[CAM-B3LYP] GaIn2AlN4 in I-4, No. 82: calculated energy band gap = 5.0 eV
[DFT (LDA)] zinc-blende GaN in F-43m: calculated energy band gap = 1.9 eV; vs experimental value: band gap = 3.3 eV (zincblende, 0 K, direct)
[DD-RSH-CAM] AlBN2 in Pmn21, No. 31, +1% biaxial strain in the (100) plane: calculated energy band gap = 6.3 eV
[DFT (LDA)] Hf2GaC in R-3m, No. 166, -0.75% uniaxial strain along [11-20]: calculated energy band gap = 0.0 eV
[DFT (r2SCAN)] Sc2SiO2 in I4/mmm, No. 139: volume = 16 Å³/atom
[DFT-PBEsol] KAuS in Pnma, No. 62: volume = 31 Å³/atom; vs experimental value: KAuS (Cmcm): volume = 26.89 Å³/atom (diffraction)
[GFN1-xTB (tight binding)] GeC7 in P-43m, No. 215: volume = 7 Å³/atom
[DFT-PBEsol] Ti3TaAl2C2 in P3m1, No. 156: density of states within about 0.2 eV of the Fermi energy = 0.361 states/eV per atom
[DFT (LDA)] Li2TlGaTe4 in I-4, No. 82: volume = 30 Å³/atom
[DFT (r2SCAN)] SrPdAuAg in I-4m2, No. 119: volume = 21 Å³/atom
[GFN1-xTB (tight binding)] CaPd7 in Fm-3m, No. 225: longitudinal sound velocity v_l (polycrystalline) = 4.241 km s⁻¹, polycrystalline transverse sound velocity = 1.876 km s⁻¹, Debye temperature from elastic constants = 252.9 K
[DFT-PBEsol] NaLi2Se3S6 in Imm2: density of states within about 0.4 eV of the Fermi energy = 0.250 states/eV per atom, largest normal-mode wavenumber at the simulation cell's Brillouin-zone center = 415.9 1/cm